DFT results

We ran HSE on molybdenum mononitride [P6_3/mmc, hexagonal] and found that its density of electronic states g(E) within roughly 0.4 eV on either side of the Fermi level is 0.310 states/eV per atom. When a (110)-oriented surface of ordered Hf2.5Zr0.5Co2 [P4/mmm, tetragonal] (6.7 Å thick film) is calculated with r²SCAN (remark: doubtful), the spin polarization around the Fermi energy is -2.22 %. When a neutral Cu-on-In antisite in Pd2CuIn [I4/mmm] (32-atom cell, from the pure elements) is calculated with HSE (remark: doubtful: it includes the strain energy of another functional's geometry), the energy of formation is 1.4 eV. When a (110)-oriented surface of Nb-Fe-In compound NbFe2In [Fm-3m, cubic] (4.3 Å thick film) is calculated with LDA (remark: doubtful), the work function Φ is 4.3 eV. When Ga replacing Mg (site 1 of 2) in ordered Mg0.5Cd0.5Te [R3m, rhombohedral] (1 out of 8) is calculated with GGA-PBEsol (remark: doubtful: the moment doesn't fit the electron count, so bands are partly filled on this k-mesh), the net spin magnetization integrated over the cell is 0.622 μB and the maximum local spin moment is 0.147 μB. When Pd replacing Hg in cinnabar (mercury sulfide) [P3_221, trigonal] (1 out of 12) is calculated with PET-OMat-S (machine-learned potential) (remark: doubtful: it includes the strain energy of another functional's geometry), the substitution energy E_sub is 0.7 eV. When ordered Ba0.5Sr0.5Bi2S6 [C2/m, monoclinic] is calculated with rev-vdW-DF2 (remark: doubtful: it includes the strain energy of another functional's geometry), the excess enthalpy over a mechanical mixture of P-31m BaBi2S6 and P-31m SrBi2S6 is 3.627 meV/atom. When the (001) surface of YS2 [P21/c] (11.6 Å film) is calculated with r²SCAN, the calculated smallest direct gap is 2.091 eV. We ran r2SCAN+D3(BJ) on S replacing Se (next to 1 Ir and 2 Sn) in iridium tin selenide IrSnSe4 [C2/m, monoclinic] (1 out of 24) and found that its substitution energy E_sub is -0.2 eV. We ran HSE on Sn2PbMg2Se2Te3 [Immm, orthorhombic] and found that its volume per atom is 28 Å3/atom. When a (110)-oriented surface of Rh-Ni-Cu-Ga compound RhNiCuGa [F-43m, cubic] (4.1 Å thick film) is calculated with GGA-PBEsol, the work function Φ is 4.9 eV. We ran r²SCAN on the cobalt titanium silicide CoTi2Si2 [P4/mbm, tetragonal] and found that its density of electronic states g(E) within roughly 0.4 eV on either side of the Fermi level is 0.466 states/eV per atom. When Ba5SrTi4O14 [Amm2] is calculated with HSE, the volume per atom is 14 Å3/atom. We ran HSE on B replacing C in HfTaCN [P3m1, trigonal] (1 out of 9) and found that its density of electronic states g(E) within roughly 0.4 eV on either side of the Fermi level is 0.130 states/eV per atom. We ran GGA-PBEsol on the (11-20) surface of SrCa2Zn2Ga2 [R-3m] (4.5 Å film) and found that its work function Φ is 3.0 eV. When a (10-10)-oriented surface of beta-tellurium trioxide (4.3 Å thick film) is calculated with HISS (remark: doubtful: the cells may differ in a second way, such as a distortion that only some of them made, so their differences needn't come from the stated change), the calculated E_gap is 4.2 eV. In experiments on bulk TeO3 (VF3-type rhombohedral (phase I, beta-TeO3), R-3c), the band gap is 3.25 eV (powder). We ran SevenNet-0 (machine-learned potential) on the Au-Zn compound Au3Zn [P-6m2, hexagonal] and found that its VRH shear modulus G is 12.40 GPa, its Hill-averaged Young's modulus is 35.99 GPa, its C11 is 127.2 GPa, its C12 is 113.0 GPa, its C13 is 120.7 GPa and its C33 is 188.3 GPa. We ran rVV10 on Bi replacing Te in SnTeS4 [Pmn2_1, orthorhombic] (1 out of 4) (remark: doubtful) and found that its net spin magnetization integrated over the cell is 0.434 μB and its maximum local spin moment is 0.061 μB. We ran r²SCAN on S replacing Te in PdTeI [P4_2/mmc, tetragonal] (1 out of 8) and found that its substitution energy E_sub is 0.3 eV. We ran r2SCAN+SOC on Cd substituting for Pd in Pd2AuAl [P4/mmm] (1 in 16) and found that its density of electronic states g(E) within roughly 0.4 eV on either side of the Fermi level is 0.312 states/eV per atom. When the Co-Ag compound Co3Ag [P-6m2, hexagonal] is calculated with GGA-PBEsol, the density of electronic states g(E) within roughly 0.4 eV on either side of the Fermi level is 0.964 states/eV per atom, the spin polarization around the Fermi energy is -56.30 % and the maximum local spin moment is 1.626 μB. When a (010)-oriented surface of magnesium tin zinc oxide MgSnZn2O4 [Cm, monoclinic] (8.4 Å thick film) is calculated with GGA-PBEsol, the electron affinity is 3.1 eV. We ran CAM-B3LYP on Hf substituting for Lu in YLu2TaO7 [Cmcm] (1 in 8) (remark: doubtful) and found that its calculated max. energy gap near E_F is 4.449 eV. When a (010)-oriented surface of LaAsS [Pnma, orthorhombic] (7.9 Å thick film) is calculated with r2SCAN+D3(BJ)-ATM, the valence band maximum below the vacuum level is 4.4 eV.